When ThPtIn [P-62m] is calculated with PBEsol + spin-orbit coupling, the plasma frequency is 2.6 eV, the rms Fermi velocity √⟨v_F²⟩ is 0.35 ×10⁶ m/s, the sum of the spin-up and spin-down DOS at the Fermi energy is 0.51 per eV per atom, the dimensionless electron–phonon coupling (EPC) strength λ is 0.38, the transport e-ph coupling strength (λ_tr) is 0.40 and the phonon energy at which the cumulative transport electron-phonon coupling reaches half its total is 9.3 meV.
When WPt2 [Immm] is calculated with PBEsol + spin-orbit coupling, the plasma frequency along the a axis is 7.9 eV, the plasma frequency along the b axis is 4.8 eV and the c-axis plasma frequency is 3.5 eV.
When PdPt₂Zn₃ [No. 123] is calculated with r²SCAN, the plasma frequency is 7.3 eV, the rms Fermi velocity √⟨v_F²⟩ is 1.18 ×10⁶ m/s, the logarithmic average phonon frequency ω_log is 12 meV, the Allen–Dynes root-mean-square phonon frequency ω_2 is 15 meV, the electron-phonon coupling constant λ times mean square phonon energy is 37 meV² and the phonon energy at which the cumulative electron-phonon coupling λ(ω) reaches half its total is 12 meV.
We ran r²SCAN on Ga₂Ti₅N₃ [No. 166] and found that its plasma frequency is 2.9 eV, its rms Fermi velocity √⟨v_F²⟩ is 0.27 ×10⁶ m/s, its logarithmic average phonon frequency ω_log is 34 meV, its Allen–Dynes root-mean-square phonon frequency ω_2 is 43 meV, its electron-phonon coupling constant λ times mean square phonon energy is 1000 meV² and its phonon energy at which the cumulative electron-phonon coupling λ(ω) reaches half its total is 32 meV.
When Co2FeSi [Fm-3m] is calculated with GGA-PBEsol, the spin-resolved plasma frequency (majority channel) is 5.9 eV, the density of states at the Fermi energy in the majority spin channel is 0.18 per eV per atom, the electron-phonon coupling strength in the majority-spin channel is 0.21, the electron–phonon transport coupling constant λ_tr for majority-spin carriers is 0.24, the ħω_p (minority spin) is 1.9 eV and the λ_ep (minority spin) is 0.94.
When Ca2PdZn2 [Immm] is calculated with r²SCAN, the plasma frequency is 4.8 eV, the rms Fermi velocity √⟨v_F²⟩ is 0.56 ×10⁶ m/s, the sum of the spin-up and spin-down DOS at the Fermi energy is 0.61 per eV per atom, the dimensionless electron–phonon coupling (EPC) strength λ is 0.42, the transport e-ph coupling strength (λ_tr) is 0.43 and the phonon energy at which the cumulative transport electron-phonon coupling reaches half its total is 12 meV.
When YPdSn [No. 189] is calculated with PBEsol + spin-orbit coupling, the plasma frequency along the a axis is 2.4 eV and the c-axis plasma frequency is 3.7 eV.
We ran GGA-PBEsol on dhcp Co and found that its spin-resolved plasma frequency (majority channel) is 5.0 eV, its density of states at the Fermi energy in the majority spin channel is 0.15 per eV per atom, its electron-phonon coupling strength in the majority-spin channel is 0.068, its electron–phonon transport coupling constant λ_tr for majority-spin carriers is 0.063, its ħω_p (minority spin) is 3.7 eV and its minority-spin DOS at E_F is 0.69 per eV per atom.
We ran r²SCAN on B11 TiCu and found that its plasma frequency is 4.3 eV, its rms Fermi velocity √⟨v_F²⟩ is 0.41 ×10⁶ m/s, its sum of the spin-up and spin-down DOS at the Fermi energy is 0.60 per eV per atom, its dimensionless electron–phonon coupling (EPC) strength λ is 0.31, its transport e-ph coupling strength (λ_tr) is 0.32 and its phonon energy at which the cumulative transport electron-phonon coupling reaches half its total is 22 meV.
When ScAl₃ [No. 166] is calculated with r²SCAN, the plasma frequency along the a axis is 4.3 eV and the c-axis plasma frequency is 3.8 eV.
When TiTaN [No. 156] is calculated with r²SCAN, the plasma frequency along the a axis is 3.1 eV and the c-axis plasma frequency is 3.8 eV.
When TiAl3 [I4/mmm] is calculated with r²SCAN, the plasma frequency is 3.4 eV, the rms Fermi velocity √⟨v_F²⟩ is 0.48 ×10⁶ m/s, the sum of the spin-up and spin-down DOS at the Fermi energy is 0.30 per eV per atom, the dimensionless electron–phonon coupling (EPC) strength λ is 0.14, the transport e-ph coupling strength (λ_tr) is 0.15 and the phonon energy at which the cumulative transport electron-phonon coupling reaches half its total is 32 meV.
When 1T-PtTe₂ is calculated with PBEsol + spin-orbit coupling, the plasma frequency is 4.5 eV, the rms Fermi velocity √⟨v_F²⟩ is 0.64 ×10⁶ m/s, the sum of the spin-up and spin-down DOS at the Fermi energy is 0.46 per eV per atom, the dimensionless electron–phonon coupling (EPC) strength λ is 0.35, the transport e-ph coupling strength (λ_tr) is 0.38 and the phonon energy at which the cumulative transport electron-phonon coupling reaches half its total is 14 meV. In experiments on PtTe2 (P-3m1), the plasma energy is 3.43 eV (in the basal plane, at 10 K, from infrared reflectivity, on a single crystal).
We ran r²SCAN on Nb₁₀Ge₇ [No. 162] and found that its plasma frequency is 2.7 eV, its rms Fermi velocity √⟨v_F²⟩ is 0.30 ×10⁶ m/s, its logarithmic average phonon frequency ω_log is 17 meV, its Allen–Dynes root-mean-square phonon frequency ω_2 is 20 meV, its electron-phonon coupling constant λ times mean square phonon energy is 210 meV² and its phonon energy at which the cumulative electron-phonon coupling λ(ω) reaches half its total is 17 meV.
We ran r²SCAN on Zr4NiP [P4/mcc] and found that its plasma frequency is 2.7 eV, its rms Fermi velocity √⟨v_F²⟩ is 0.26 ×10⁶ m/s, its sum of the spin-up and spin-down DOS at the Fermi energy is 0.81 per eV per atom, its dimensionless electron–phonon coupling (EPC) strength λ is 0.58, its transport e-ph coupling strength (λ_tr) is 0.59 and its phonon energy at which the cumulative transport electron-phonon coupling reaches half its total is 18 meV.
We ran r²SCAN on W2CoB2 [Immm] and found that its plasma frequency is 4.5 eV, its rms Fermi velocity √⟨v_F²⟩ is 0.39 ×10⁶ m/s, its sum of the spin-up and spin-down DOS at the Fermi energy is 0.50 per eV per atom, its dimensionless electron–phonon coupling (EPC) strength λ is 0.34, its transport e-ph coupling strength (λ_tr) is 0.38 and its phonon energy at which the cumulative transport electron-phonon coupling reaches half its total is 23 meV.
When BaSrAl₂Ge₂ [No. 164] is calculated with r²SCAN, the plasma frequency along the a axis is 3.9 eV and the c-axis plasma frequency is 2.7 eV.
When MnRh4In3 [P4/mmm] is calculated with GGA-PBEsol, the spin-resolved plasma frequency (majority channel) is 2.9 eV, the density of states at the Fermi energy in the majority spin channel is 0.11 per eV per atom, the electron-phonon coupling strength in the majority-spin channel is 0.091, the electron–phonon transport coupling constant λ_tr for majority-spin carriers is 0.093, the ħω_p (minority spin) is 2.4 eV and the minority-spin DOS at E_F is 0.10 per eV per atom.
When Zr₃GeN [No. 63] is calculated with r²SCAN, the plasma frequency is 3.2 eV, the rms Fermi velocity √⟨v_F²⟩ is 0.39 ×10⁶ m/s, the sum of the spin-up and spin-down DOS at the Fermi energy is 0.45 per eV per atom, the dimensionless electron–phonon coupling (EPC) strength λ is 0.37, the transport e-ph coupling strength (λ_tr) is 0.36 and the phonon energy at which the cumulative transport electron-phonon coupling reaches half its total is 22 meV.
We ran r²SCAN on SrNi₂P₂ [No. 139] and found that its plasma frequency along the a axis is 5.6 eV and its c-axis plasma frequency is 3.2 eV.
We ran r²SCAN on omega-WB₂ and found that its plasma frequency along the a axis is 5.2 eV and its c-axis plasma frequency is 6.7 eV.
When Co₃Ni [No. 221] is calculated with GGA-PBEsol, the spin-resolved plasma frequency (majority channel) is 5.4 eV, the density of states at the Fermi energy in the majority spin channel is 0.15 per eV per atom, the electron-phonon coupling strength in the majority-spin channel is 0.062, the electron–phonon transport coupling constant λ_tr for majority-spin carriers is 0.061, the ħω_p (minority spin) is 4.1 eV and the minority-spin DOS at E_F is 1.07 per eV per atom.
We ran r²SCAN on ordered Zr₀.₅Ti₀.₅Te₂ [No. 10] and found that its plasma frequency is 1.8 eV, its rms Fermi velocity √⟨v_F²⟩ is 0.37 ×10⁶ m/s, its logarithmic average phonon frequency ω_log is 12 meV, its Allen–Dynes root-mean-square phonon frequency ω_2 is 13 meV, its electron-phonon coupling constant λ times mean square phonon energy is 62 meV² and its phonon energy at which the cumulative electron-phonon coupling λ(ω) reaches half its total is 11 meV.
We ran r²SCAN on η-MgZn₂ and found that its plasma frequency is 5.3 eV, its rms Fermi velocity √⟨v_F²⟩ is 0.86 ×10⁶ m/s, its logarithmic average phonon frequency ω_log is 15 meV, its Allen–Dynes root-mean-square phonon frequency ω_2 is 19 meV, its electron-phonon coupling constant λ times mean square phonon energy is 110 meV² and its phonon energy at which the cumulative electron-phonon coupling λ(ω) reaches half its total is 16 meV.
When MgAgAu₂ [No. 139] is calculated with r²SCAN, the plasma frequency along the a axis is 8.7 eV and the c-axis plasma frequency is 8.5 eV.
When TiTe₄ [No. 124] is calculated with r²SCAN, the plasma frequency along the a axis is 1.9 eV and the c-axis plasma frequency is 2.0 eV.
When D03 TaW₃ is calculated with r²SCAN, the plasma frequency is 7.1 eV, the rms Fermi velocity √⟨v_F²⟩ is 0.90 ×10⁶ m/s, the sum of the spin-up and spin-down DOS at the Fermi energy is 0.39 per eV per atom, the dimensionless electron–phonon coupling (EPC) strength λ is 0.20, the transport e-ph coupling strength (λ_tr) is 0.21 and the phonon energy at which the cumulative transport electron-phonon coupling reaches half its total is 20 meV.
When BaPtSb [P-6m2] is calculated with r²SCAN, the plasma frequency along the a axis is 5.1 eV and the c-axis plasma frequency is 1.6 eV.
We ran r²SCAN on D023-ZrGa₃ [No. 139] and found that its plasma frequency is 4.9 eV, its rms Fermi velocity √⟨v_F²⟩ is 0.87 ×10⁶ m/s, its logarithmic average phonon frequency ω_log is 16 meV, its Allen–Dynes root-mean-square phonon frequency ω_2 is 18 meV, its electron-phonon coupling constant λ times mean square phonon energy is 92 meV² and its phonon energy at which the cumulative electron-phonon coupling λ(ω) reaches half its total is 17 meV.
We ran r²SCAN on Pd₄Se [No. 114] and found that its plasma frequency is 2.6 eV, its rms Fermi velocity √⟨v_F²⟩ is 0.31 ×10⁶ m/s, its sum of the spin-up and spin-down DOS at the Fermi energy is 0.44 per eV per atom, its dimensionless electron–phonon coupling (EPC) strength λ is 0.30, its transport e-ph coupling strength (λ_tr) is 0.31 and its phonon energy at which the cumulative transport electron-phonon coupling reaches half its total is 12 meV.
When Hf₂NbC₃ [No. 164] is calculated with r²SCAN, the plasma frequency is 4.8 eV, the rms Fermi velocity √⟨v_F²⟩ is 0.65 ×10⁶ m/s, the logarithmic average phonon frequency ω_log is 30 meV, the Allen–Dynes root-mean-square phonon frequency ω_2 is 45 meV, the electron-phonon coupling constant λ times mean square phonon energy is 1100 meV² and the phonon energy at which the cumulative electron-phonon coupling λ(ω) reaches half its total is 24 meV.
When HoAuAl [No. 62] is calculated with r²SCAN, the plasma frequency is 3.6 eV, the rms Fermi velocity √⟨v_F²⟩ is 0.44 ×10⁶ m/s, the sum of the spin-up and spin-down DOS at the Fermi energy is 0.53 per eV per atom, the dimensionless electron–phonon coupling (EPC) strength λ is 0.50, the transport e-ph coupling strength (λ_tr) is 0.51 and the phonon energy at which the cumulative transport electron-phonon coupling reaches half its total is 11 meV.